TiNbSi4 (space group Pmma) was studied in LDA, where its density of states within about 0.4 eV of the Fermi level equals 0.369 states/eV per atom.

Within PET-OMAD-S (machine-learned potential), rhombohedral GaAlAsBi (space group R3m, rhombohedral) ((11-20)-plane biaxial strain: +0.5%) is found to have an energy relative to the unstrained cell of 0.427 meV/atom and a mean in-plane stress, positive in tension of 0.476 GPa.

Within PBEsol, orthorhombic ordered W0.5Mo0.5O3 (space group Imma, orthorhombic) (+1.5% [010] uniaxial strain) is found to have a calculated smallest direct gap of 0.180 eV.

hexagonal BaBr2 was studied in PET-OMAD-S (machine-learned potential), where its volume equals 32.7 Å³ per atom. When BaBr2 (Pnma) is measured, the volume is 33.90 Å³/atom (diffraction).

orthorhombic ordered InP0.25As0.75 (space group Pmm2, orthorhombic) ((001)-plane biaxial strain: +2.4%) was studied in PET-OMat-S (machine-learned potential), where its volume equals 29.5 Å³ per atom.

Within MEAM (force field), monoclinic Pd3Ni5 (space group Pm, monoclinic) ((001)-plane biaxial strain: +2.4%) is found to have an energy relative to the unstrained cell of 14.87 meV/atom and a mean in-plane stress, positive in tension of 7.336 GPa.

monoclinic KH2PO3Te (space group Cm, monoclinic) (+1.2% [010] uniaxial strain) was studied in SCAN, where its calculated band gap equals 3.44 eV.

monoclinic HfTi2VN4 (space group P2/m, monoclinic) (lattice fixed to that of HfTi2NbN4) was studied in LDA, where its density of states within about 0.2 eV of the Fermi level equals 0.540 states/eV per atom, its spin polarisation near the Fermi level equals -0.18 % and its largest spin moment on one atom equals 0.481 μB.

tetragonal ordered AgIn0.5Ga0.5S2 (space group I-4, tetragonal) (-2.4% [001] uniaxial strain) was studied in HSE06, where its calculated smallest direct gap equals 1.295 eV.

orthorhombic IrNiSi2 (space group Pmn21, orthorhombic) (strained +1.5% in shear between [100] and [001]) was studied in PBEsol, where its density of states within about 0.2 eV of the Fermi level equals 0.174 states/eV per atom, its energy relative to the unstrained cell equals 1.097 meV/atom and its shear stress equals 1.780 GPa.

Within PET-OMat-S (machine-learned potential), GaB3N2As2 (space group Amm2) is found to have a volume of 11.8 Å³ per atom.

Within PBE, cubic CsPbF3 is found to have a volume of 23.1 Å³ per atom. When it is measured, the volume is 21.77 Å³/atom (diffraction).

Within PBE+D3(BJ), Mg2NbTe2 (space group P63/mmc) is found to have a formation energy of 0.31 eV per atom.

Within r2SCAN, tetragonal In2AlAs3 (space group I-4m2, tetragonal) ((110)-plane biaxial strain: -2.4%) is found to have a lowest optical phonon at the zone centre (negative if imaginary) of 51.43 cm⁻¹.

Within PBEsol, wurtzite ZnSe (space group P63mc) (+1% biaxial strain in the (0001) plane) is found to have an energy relative to the unstrained cell of 1.605 meV/atom and a mean in-plane stress, positive in tension of 1.271 GPa.

Within PBEsol, NbTa2C2Si (space group P-3m1) is found to have a density of 10.90 g/cm³, a mean distance to the nearest neighbour of 2.267 Å, a lattice constant a of 3.099 Å, a lattice constant c of 9.291 Å and a mean distance from the Nb site to its 6 nearest neighbours of 2.227 Å.